CaIrNi (C2/m, monoclinic), point defect Vac_Ca×, 36-atom simulation cell, with respect to the elemental phases
functional: PBEsol
formation enthalpy: 2.85 eV

ordered Ta₀.₅Nb₀.₅N (P3m1, trigonal)
functional: TM
N(E) within ~0.4 eV of EF: 0.195 states/eV per atom

InGaAl₄As₆ (Cm, monoclinic), point defect Vac_As× (site 2 of 6), 36-atom supercell
functional: r2SCAN
net spin magnetisation per cell: 1 Bohr magnetons
largest atomic spin magnetic moment: 0.114 Bohr magnetons

VCo4Ga3 (I4/mmm), (100) surface, 8.0 Å film
functional: PBEsol
N(E) within ~0.2 eV of EF: 0.668 states/eV per atom
largest atomic spin magnetic moment: 0.000 Bohr magnetons

ScZrIrAg (F4̄3m, cubic), point defect Vac_Ir×, 32-atom supercell
functional: HSE06
N(E) within ~0.4 eV of EF: 0.578 states/eV per atom

1T-PdSe₂(112̄0) slab, t_film = 5.6 Å
functional: PBEsol
work function φ: 5.23 eV
measured: PdSe2 (puckered pentagonal layered, Pbca): work function = 4.88 eV (film, 20 layers, Kelvin probe force microscopy)

Y₈Si₃PTe₄ (R3̄m, rhombohedral), point defect Vac_Te× (site 2 of 2), 32-atom supercell
functional: HSE06
N(E) within ~0.4 eV of EF: 0.241 states/eV per atom

Sr2AuBiO6 (C2/m), neutral Au vacancy, 50-atom cell, from the pure elements
functional: HSE06
formation enthalpy: 5.50 eV

Ti₂TaRu₆Al₃ (P3̄m1, trigonal), point defect Vac_Ti×, 36-atom simulation cell, with respect to the elemental phases
functional: SCAN+rVV10
remark: doubtful: it includes the strain energy of another functional's geometry
formation enthalpy: 5.81 eV

CrFeCoGa(110) slab (F4̄3m, cubic), t_film = 4.0 Å
functional: vdW-DF
remark: doubtful: it includes the strain energy of another functional's geometry
surface energy γ: 1.71 J m⁻²

HfTi₂CrC₄(010) slab (C2/m, monoclinic), t_film = 7.7 Å
functional: SevenNet-l3i5 (machine-learned potential)
surface energy γ: 2.96 J m⁻²

KPdH(100) slab (Cmcm, orthorhombic), t_film = 13.6 Å
functional: HSE06
calculated lowest direct band-gap energy E_dir: 1.471 eV

MgTiF₆ (R3̄, rhombohedral), point defect Sb_Ti, substituted fraction x = 1/4
functional: r2SCAN
a-axis lattice constant: 5.242 angstrom
length of lattice vector c: 13.50 angstrom
mean dopant-site bond length (CN = 6): 2.025 angstrom

CdSiPAs (I212121)
functional: PBEsol
formation energy from the elements: -0.14 eV/atom

SrAg₂Al₅ (Immm, orthorhombic), point defect Vac_Sr×, 32-atom supercell
functional: PBEsol
N(E) within ~0.4 eV of EF: 0.303 states/eV per atom

Y₃Ir₇B₂ (C2/m, monoclinic), point defect Vac_Ir× (6-fold site), 36-atom simulation cell, with respect to the elemental phases
functional: r2SCAN
formation enthalpy: 2.47 eV

Sr₂SnS₃ (C2/c, monoclinic)
functional: SevenNet-l3i5 (machine-learned potential)
formation energy from the elements: -1.55 eV/atom

ordered Hf₂In₀.₅Ga₀.₅ (P4/mcc, tetragonal), point defect In_Ga×, 24-atom supercell
functional: r2SCAN
N(E) within ~0.4 eV of EF: 0.912 states/eV per atom

Sc4Au3Sn (C2/m)
functional: PBEsol
N(E) within ~0.4 eV of EF: 0.894 states/eV per atom

Ga2Te5 (C2/m)
functional: rVV10
electron effective mass: 0.40 mₑ

Y3NbRu4 (P4/mmm), neutral Y vacancy (14-fold site), 32-atom cell
functional: PBEsol
N(E) within ~0.4 eV of EF: 0.721 states/eV per atom

PdAl₂ (Fm3̄m, cubic), point defect Li_Al, substituted fraction x = 1/32
functional: optB86b-vdW
remark: doubtful
N(E) within ~0.4 eV of EF: 0.362 states/eV per atom

NbFe₄B₂(100) slab (Cmmm, orthorhombic), t_film = 6.7 Å
functional: PBEsol
N(E) within ~0.2 eV of EF: 0.943 states/eV per atom
DOS spin polarization near EF: -5.31 %
largest atomic spin magnetic moment: 2.300 Bohr magnetons

pyrite PtN₂, point defect Ru_Pt, substituted fraction x = 1/8
functional: PBEsol
remark: doubtful: the moment doesn't fit the electron count, so bands are partly filled on this k-mesh
net spin magnetisation per cell: 0.713 Bohr magnetons
largest atomic spin magnetic moment: 0.411 Bohr magnetons